Within r²SCAN+rVV10, Ga2O3 (Cc) is found to have a volume of 13.6 Å^3/atom. When Ga2O3 (C2/m) is measured, the volume is 10.44 Å³/atom (273 K, diffraction).
Within r²SCANh, triclinic Ag₁₆TiSi₇S₂₄ (P1, #1) is found to have a volume of 21.7 Å^3/atom.
Within DFT (LDA), NdNi6Ge4 (P-6m2) is found to have a volume of 13.2 Å^3/atom.
hexagonal CaZnSi (P6̄m2, #187) was studied in DFT-r2SCAN, where its volume equals 21.4 Å^3/atom.
Within DFT-r2SCAN, rhombohedral LiGe₃SbTe₅ (R3m, #160) is found to have a volume of 28.1 Å^3/atom.
Within r²SCAN+U, monoclinic Sr₇SnW₁₆O₄₈ (Cm, #8) is found to have a volume of 14.4 Å^3/atom.
Within DFT-r2SCAN, orthorhombic Sr₈V₆O₁₉ (Amm2, #38) is found to have a volume of 12.7 Å^3/atom.
cubic cesium cadmium tribromide was studied in r²SCAN+rVV10, where its volume equals 33.2 Å^3/atom. Experimentally, CsCdBr3 (Pm-3m) has a volume of 30.28 Å³/atom (diffraction).